Calculated properties

compound	space group	functional	result	measured
double perovskite barium gadolinium niobate	I4/m, No. 87	PBE+D3	unit-cell edge length a 5.977 Å; c-axis lattice parameter 8.569 Å	a = 5.994, c = 8.511 Å (tetragonal)
beta-Ga2O3	C2/m	revPBE+D3	unit-cell edge length a 12.353 Å; lattice parameter b 3.068 Å; c-axis lattice parameter 5.855 Å; crystallographic angle β 103.68 degrees	a = 4.982, c = 13.433 Å (298 K, on the paper's own axes)
chalcopyrite ZnSnAs2	I-42d	PBE	unit-cell edge length a 5.941 Å; c-axis lattice parameter 11.932 Å	a = 5.851, c = 11.704 Å (chalcopyrite, 298 K)
mullite-type BiMn2O5	-	LAK	unit-cell edge length a 7.702 Å; lattice parameter b 8.616 Å; c-axis lattice parameter 5.814 Å	a = 7.53, b = 8.528, c = 5.754 Å (orthorhombic Pbam, phase P1 (magnetic ground state), 10 K, synchrotron powder XRD, on the paper's own axes)
Cu3KS2	C2/m, No. 12	vdW-DF3-opt2	unit-cell edge length a 14.516 Å; lattice parameter b 3.874 Å; c-axis lattice parameter 8.175 Å; crystallographic angle β 113.38 degrees	a = 14.773, b = 3.946, c = 8.182 Å (single crystal, X-ray diffraction, on the paper's own axes)
ScF3	Pm-3m	r2SCAN	unit-cell edge length a 4.030 Å	a = 4.014 Å (295 K, powder X-ray diffraction)
Ba3Se7Th	Imm2, No. 44	r²SCAN-L	unit-cell edge length a 5.847 Å; lattice parameter b 12.539 Å; c-axis lattice parameter 9.587 Å	-
scheelite-type strontium tungstate	-	MS2	unit-cell edge length a 5.425 Å; c-axis lattice parameter 11.939 Å	a = 5.419, c = 11.955 Å (scheelite, 303 K, X-ray powder diffraction)